Experiment gives Co3LuB2 (P6/mmm) a = 4.959, c = 3.035 Å (diffraction). When Co₃LuB₂ (P6/mmm, No. 191) is calculated with r²SCAN, the cell length a is 4.972 Å and the unit-cell edge length c is 2.929 Å.